Simulation summary

At the r2SCAN+U+rVV10 level, trigonal Mn₃BrCl₇ (P3m1, No. 156) shows a volume of 24.2 Å³ per atom. According to r²SCAN, ZnWO4 (P2/c) has a volume of 11.0 Å³ per atom. In experiments on it, the volume is 11.03 Å³/atom (diffraction). According to r2SCAN+rVV10, rhombohedral CeSnAsN (R3̄m, No. 166) has a volume of 21.9 Å³ per atom. According to r²SCAN, B2 MnZn has a volume of 14.1 Å³ per atom. As measured, it has a volume of 14.47 Å³/atom (diffraction).